Simulation summary

PET-OMat-S (machine-learned potential) gives Zn2Co (C2/m, no. 12) a K_0 of 111 GPa.

MACE-MPA-0 (machine-learned potential) predicts that GdWO4 (Cmmm, no. 65) has a K_0 of 158 GPa.

DFT-r2SCAN gives Rb2TaBr6 (Fm-3m, no. 225) a K_0 of 14 GPa.

PET-OMat-S+D3(BJ) (machine-learned potential) gives wurtzite ZnTe (P63mc, no. 186) a K_0 of 49 GPa. Measurements on ZnTe (F-43m) find a bulk modulus of 51 GPa.

Stillinger-Weber (force field) gives CdZn5S5Se (P3m1, no. 156) a K_0 of 81 GPa.

HSE12s gives Mo2CrTiN4 (P-3m1, no. 164) a K_0 of 342 GPa.

DFT-PBEsol predicts that AlGaWO6 (P-31c, no. 163) has a K_0 of 208 GPa.

DFT-PBEsol gives Zn3SeTe2 (C222) a K_0 of 61 GPa.

PET-OMat-S (machine-learned potential) predicts that HfCo4Ge3 (I4/mmm, no. 139) has a K_0 of 164 GPa.

PET-OMat-S (machine-learned potential) predicts that Al2Mo2AgCu3 (P4mm, no. 99) has a K_0 of 151 GPa.

SG4 gives PbHg2STe2 (P3m1) a K_0 of 29 GPa.

DFT-r2SCAN predicts that ordered Mg0.5Hg0.25Cd0.25Se (P3m1, no. 156) has a K_0 of 50 GPa.

BEEF-vdW predicts that HgCd5S4Te2 (P3m1, no. 156) has a K_0 of 41 GPa.

DFT-HSE06 gives Ir7Cd (Fm-3m) (on the lattice of Ir7Ga) a K_0 of 398 GPa.

DFT-PBEsol predicts that La3Al15Zr5O37 (Cc, no. 9) (remark: doubtful: the cell isn't fully relaxed) has a K_0 of 132 GPa.

rVV10 predicts that TiMoS3Se (R3m, no. 160) has a K_0 of 51 GPa.